[EAM (force field)] AlCu₆Ni in R3̄m (remark: without LO-TO splitting): highest zone-center phonon frequency = 278 cm⁻¹
[PET-OMat-S (machine-learned potential)] In2Te5 in I4/m (remark: without LO-TO splitting): highest zone-center phonon frequency = 179 cm⁻¹
[PET-OMat-S+D3(BJ) (machine-learned potential)] tungsten disulfide, 2D sheet, +1% in-plane biaxial strain (remark: without LO-TO splitting): highest zone-center phonon frequency = 428 cm⁻¹
[MACE-MPA-0 (machine-learned potential)] Co₂NiSi₂ in P3m1 (remark: without LO-TO splitting): highest zone-center phonon frequency = 427 cm⁻¹
[MACE-MPA-0+D3(BJ) (machine-learned potential)] ZnCd₂MgTe₄ in Cm (remark: without LO-TO splitting): highest zone-center phonon frequency = 249 cm⁻¹
[SevenNet-0 (machine-learned potential)] ordered In₀.₅Al₀.₅N in P3m1 (remark: without LO-TO splitting): highest zone-center phonon frequency = 666 cm⁻¹
[GGA-PBE] NbTaNa₂O₆ in P4/m (remark: without LO-TO splitting): highest zone-center phonon frequency = 867 cm⁻¹
[PET-MAD-S 1.6 (machine-learned potential)] ZnCd₂Te₃ in Imm2 (remark: without LO-TO splitting): highest zone-center phonon frequency = 173 cm⁻¹
[SevenNet-l3i5 (machine-learned potential)] PbGeSiS₆ in P2 (remark: without LO-TO splitting): highest zone-center phonon frequency = 512 cm⁻¹
[PET-OMAD-S (machine-learned potential)] AlIn₅As₂Sb₄ in P3m1 (remark: without LO-TO splitting): highest zone-center phonon frequency = 339 cm⁻¹
[SevenNet-l3i5 (machine-learned potential)] ordered Hg₀.₂Zn₀.₈Te in I4̄m2 (remark: without LO-TO splitting): highest zone-center phonon frequency = 178 cm⁻¹
[r²SCAN] ordered GaTe₀.₅Se₀.₅, 2D sheet, in-plane uniaxial ε = -1%, ⊥ shortest lattice translation (remark: without LO-TO splitting): highest zone-center phonon frequency = 293 cm⁻¹
[GGA-PBEsol] ordered Cd₀.₅Zn₀.₅F₂ in Cmmm (remark: without LO-TO splitting): highest zone-center phonon frequency = 486 cm⁻¹
[PET-MAD-S 1.6 (machine-learned potential)] ordered Si₀.₅Ge₀.₂₅Sn₀.₂₅ in P4̄m2, (001) plane strained biaxially by -2% (remark: without LO-TO splitting): highest zone-center phonon frequency = 388 cm⁻¹
[MACE-MPA-0 (machine-learned potential)] iron platinum in Pm3̄m (remark: not the ground state; without LO-TO splitting): highest zone-center phonon frequency = 154 cm⁻¹
[GGA-PBEsol] B2 NiMn (remark: without LO-TO splitting): highest zone-center phonon frequency = 258 cm⁻¹
[GGA-PBE] Ga4SbAs3 in P-43m (remark: doubtful; without LO-TO splitting): highest zone-center phonon frequency = 226 cm⁻¹
[rVV10] barium iodide in R3̄m (remark: without LO-TO splitting): highest zone-center phonon frequency = 110 cm⁻¹
[GGA-PBE] RhCu in P-6m2 (remark: without LO-TO splitting): highest zone-center phonon frequency = 244 cm⁻¹
[GGA-PBEsol] Zn₂MgTe₃ in Cm, +2% [100] uniaxial strain (remark: without LO-TO splitting): highest zone-center phonon frequency = 280 cm⁻¹
[r²SCAN] wurtzite BP in P63mc, at 7.5 GPa (remark: without LO-TO splitting): highest zone-center phonon frequency = 849 cm⁻¹ [measured: BP (zinc blende, F-43m) at ambient pressure: highest zone-centre phonon = 794 cm⁻¹ (300 K, Raman scattering)]
[PET-OMAD-S (machine-learned potential)] Ga₂InSbAs₂ in P3m1 (remark: without LO-TO splitting): highest zone-center phonon frequency = 244 cm⁻¹
[PBEsol+D3(BJ)] SnO in Pmn21, +1% uniaxial strain along [001] (remark: doubtful: it relaxed to a cell whose proportions differ from the given one's by over 8%; without LO-TO splitting): highest zone-center phonon frequency = 458 cm⁻¹
[PBEsol+D3(BJ)] ordered Hg₀.₅Zn₀.₅Se in P3̄m1 (remark: without LO-TO splitting): highest zone-center phonon frequency = 223 cm⁻¹